First-principles data

* W3MoS2Se6 in P3m1, trigonal: GFN1-xTB (tight binding) mean atomic volume 18 Å³/atom
* ZnSnS2 in P-6m2, hexagonal: DFT (LDA) calculated electronic band gap 0.6 eV
* rock-salt LiCl in Fm-3m, cubic, +1.5% biaxial strain in the (110) plane: GW (G₀W₀@PBEsol) calculated minimum direct band gap 8.809 eV [experimental value: unstrained LiCl (Fm-3m): band gap = 9.5 eV (approximate, exciton absorption not clearly separated, optical absorption)]
* Si5C3Ge2 in I-4m2, tetragonal: WC (remark: doubtful: the k-mesh, or the interpolation on it, may be too coarse) electronic DOS in a window of about ±0.2 eV centered on the Fermi energy 0.161 states/eV per atom
* Hf2NbTiO8 in P-42m, tetragonal: MACE-MPA-0 (machine-learned potential) mean atomic volume 11 Å³/atom
* GeSi3O8 in P-4, tetragonal: PBE0 calculated electronic band gap 7.8 eV
* ZnCo in Pm-3m, cubic: DFT-PBEsol magnetic moment 0.3 μB per atom
* CdCl2-type NiCl2 in R-3m, at 3 GPa: rev-vdW-DF2 a-axis lattice constant 3.400 Å, c-axis length 16.15 Å, mass density 3.993 g/cm³, ⟨dNN⟩ 2.360 Å, shortest interatomic distance involving Ni 2.360 Å [experimental value: NiCl2 (CdCl2 type, R-3m) at ambient pressure: a = 3.481, c = 17.3 Å (298 K); NiCl2 (R-3m) at ambient pressure: density = 3.51 g/cm³ (298 K)]
* Al4P2AsSb in Pm, monoclinic: DFT-r2SCAN (remark: doubtful) average electron effective mass 0.31 m₀
* ScNbO4 in P-4m2, at 6 GPa: PET-OMat-S (machine-learned potential) (remark: without LO-TO splitting) ω_max(Γ) 654 cm⁻¹
* ZnBi in Pbca, +1.5% biaxial strain in the (001) plane: DFT (LDA) mean atomic volume 26 Å³/atom [experimental value: unstrained ZnBi (P63mc): volume = 33.44 Å³/atom (diffraction)]
* ScAl3O6 in Cm: DFT-PBE shortest Al–neighbor distance in the first coordination shell 1.772 Å, distance from aluminum to the furthest atom in its first coordination sphere 2.160 Å
* BiVSe4 in P-6m2, hexagonal: PBE+D3(BJ) electronic DOS in a window of about ±0.2 eV centered on the Fermi energy 0.541 states/eV per atom, electron spin polarization in an energy window around EF -7.20 %, highest spin magnetic moment among all atomic sites 0.995 μ_B
* Mg3NH3 in Pm-3m: DFT-PBEsol lowest zone-center optical phonon frequency (negative if imaginary) 186.9 cm⁻¹, relative permittivity εr (electronic contribution, averaged over directions) 4.691
* InGa5N6 in P31m, trigonal, -2% biaxial strain in the (10-10) plane: DFT-PBEsol mean atomic volume 12 Å³/atom
* B3PAs2 in Imm2, +0.8% biaxial strain in the (100) plane: PBEsol+D3(BJ) calculated minimum direct band gap 1.690 eV
* Pd2Ni2GeSi3 in Pm, monoclinic: MACE-MPA-0 (machine-learned potential) (remark: without LO-TO splitting) ω_max(Γ) 356 cm⁻¹
* CdZnSSe in P3m1, trigonal, at 2 GPa: MACE-MPA-0+D3(BJ) (machine-learned potential) (remark: without LO-TO splitting) ω_max(Γ) 287 cm⁻¹
* LiBiTiSnO6 in R3, rhombohedral, +2.25% uniaxial strain along [11-20]: DFT-PBEsol average electron effective mass 2.05 m₀
* MgSc6HfO12 in C2, monoclinic, -1% biaxial strain in the (001) plane: DFT-PBE strain energy 1.705 meV atom⁻¹, average in-plane stress (σxx + σyy)/2 (tensile > 0) -1.772 GPa
* Sr2HfTiO6 in P4/m, tetragonal, -1.5% uniaxial strain along [001]: SevenNet-0 (machine-learned potential) mean atomic volume 13 Å³/atom
* Ba2N in R-3m, rhombohedral, at 0.5 GPa: revPBE electronic DOS in a window of about ±0.2 eV centered on the Fermi energy 0.608 states/eV per atom, Fermi velocity averaged over the Fermi surface 2.814 10⁵ m/s
* Al3NAsSb in P3m1, trigonal: PET-OMat-S (machine-learned potential) (remark: without LO-TO splitting) ω_max(Γ) 649 cm⁻¹
* Ru2PtNiSi4 in Pm, monoclinic: SevenNet-0 (machine-learned potential) (remark: without LO-TO splitting) ω_max(Γ) 357 cm⁻¹